First-principles data

formula; space group; case; method; remark; ionization energy [eV]; experimental value
ZrSSe; No. 31; nanosheet, number of layers: 2; r²SCAN+D3(BJ); -; 6.22; -
Pb3S2Se; No. 71; (100) surface, 4.2 Å thin film; PBEsol; -; 4.83; -
Na2ThF6; P321; (10-10) surface, 10.4 Å film; r²SCAN+SOC; -; 8.24; -
Ga3AlP2Sb2; No. 156; (11-20) surface, 10.2 Å thin film; r2SCAN; -; 5.03; -
Mg2BN2Br; C2/c; (010) surface, 9.9 Å film; LAK; -; 5.44; -
Rb2NaRhBr6; -; slab model of the (10-10) surface, thickness: approx. 13 Å, indexing: ordered cell, substitution: Cs for outermost Rb; HSE06; -; 6.24; -
Ag2S3; No. 43; (100) surface, 12.0 Å thin film; r²SCAN+D4; -; 5.58; -
In2S; No. 157; (10-10) surface, 17.1 Å thin film; r2SCAN; -; 4.23; -
Sb2SeTe2; P21/m; sheet, 1 layer; HSE12s; -; 5.48; -
SnCl2; No. 12; nanosheet, layer count 1; HSE06; doubtful: the cells may differ in a second way, such as a distortion that only some of them made, so their differences needn't come from the stated change; 6.90; SnCl2 (Pnma): ionisation energy 6.6 eV (film, UPS)
LaCoC2; No. 9; (010) surface, 10.8 Å thin film; AM05; -; 2.58; -
MgCd2Se2Te; P3m1; (11-20) surface, 6.6 Å film; r2SCAN; -; 5.84; -
ScPS4; No. 2; nanosheet, number of layers: 2; LDA; -; 6.59; -
Sc2S2Te; No. 71; (010) surface, 12.6 Å thin film; HISS; -; 6.11; -
perovskite InCrO3; -; (001) surface, 7.7 Å thin film; LDA+U; not the ground state; 5.62; -
GaVO4; No. 63; (110) surface, 4.6 Å thin film; r2SCAN; -; 8.69; -
Cs2GeCl5Br; No. 107; (100) surface, 7.3 Å thin film; HISS; -; 8.06; -
LaScO3; P21/m; (001) surface, 6.4 Å film; TASK; -; 5.11; -
CrSeI; No. 11; nanosheet, number of layers: 2; LDA; -; 5.29; -
CrGaSe3; No. 36; nanosheet, number of layers: 2; rVV10; -; 5.65; -
powellite (CaMoO4); -; (001) surface, 11.3 Å thin film; HSE06@PBE; -; 8.56; -
K3OBr; No. 127; (100) surface, 10.9 Å thin film; r2SCAN; -; 1.57; -
AuInTe2; No. 49; nanosheet, number of layers: 2; PBEsol+D4; -; 5.11; -
Rb2MgHF3; -; (100) film, about 10 Å thick ({100} on the underlying tetragonal axes); PBEsol; -; 4.61; -
CaO2; -; slab model of the (001) surface, ~14 Å thick, outermost Ca replaced by Sr; HSE06; -; 3.92; -
Ba2MgO3; C2/c; (001) surface, 6.2 Å film; HISS; -; 5.39; -
SbSeCl; No. 11; nanosheet, number of layers: 3; EV93; -; 5.65; -
Bi2OS2; No. 12; nanosheet, layer count 1; r²SCAN+rVV10; -; 5.53; -
BaIrAlO6; P312; (11-20) surface, 7.6 Å film; r2SCAN; -; 5.98; -
Ta3Zn2N; P4132; (001) surface, 5.2 Å film; r2SCAN; -; 3.90; -
Pb7S5Se2; P-1; (110) surface, 8.2 Å film; PBEsol; -; 4.73; -
BaLaNiRuO6; No. 82; (100) surface, 8.3 Å thin film; HSE06; -; 6.24; -